DFT results

TiAl7 (Fm-3m) by HSE (remark: without LO-TO splitting) -> maximum zone-center phonon frequency (no LO-TO splitting) 348 cm^-1
BaLaP2O8 (P-3m1) by MACE-MPA-0 (machine-learned potential) (remark: without LO-TO splitting) -> maximum zone-center phonon frequency (no LO-TO splitting) 935 cm^-1
Nb3V3RhGa (R3) by PET-OMat-S (machine-learned potential) (remark: without LO-TO splitting) -> maximum zone-center phonon frequency (no LO-TO splitting) 294 cm^-1
CO2 (R-3c), at 3 GPa by HSE06+D3 (remark: without LO-TO splitting) -> maximum zone-center phonon frequency (no LO-TO splitting) 2488 cm^-1 [measured: CO2 (alpha-CO2 (cubic), Pa-3): highest zone-centre phonon = 2344 cm⁻¹ (film, 65 K, infrared transmission spectroscopy)]